Calculated properties

Calculations on SrLiP (P-6m2) with HSE12 yield a volume per atom of 22.3 Å^3/atom.
With optPBE-vdW, we obtain for MoSi2-type Au<sub>2</sub>Al a volume per atom of 17.1 Å^3/atom.
With DFT (LDA), we obtain for anatase-type stannic oxide a volume per atom of 13.2 Å^3/atom. Measurements on SnO2 (P42/mnm) find a volume of 11.92 Å³/atom (diffraction).
Calculations on intermetallic Ti<sub>3</sub>Ni (Pm-3n) with PET-OMat-S (machine-learned potential) yield a volume per atom of 15.0 Å^3/atom.
With DFT (LDA), we obtain for the strontium calcium magnesium hydride SrCaMgH<sub>6</sub> (P3m1) (superlattice with 1/1 periodicity) a volume per atom of 10.5 Å^3/atom.
With vdW-DF-cx, we obtain for cubic strontium titanium oxide a volume per atom of 11.9 Å^3/atom. Measurements on it find a volume of 11.85 Å³/atom (diffraction).
Calculations on YSiGe (P6/mmm) (superlattice with 1/1 periodicity) with DFT-PBEsol yield a volume per atom of 19.9 Å^3/atom.
Calculations on intermetallic SrPb<sub>2</sub> (P-3m1) with DFT-r2SCAN yield a volume per atom of 35.1 Å^3/atom.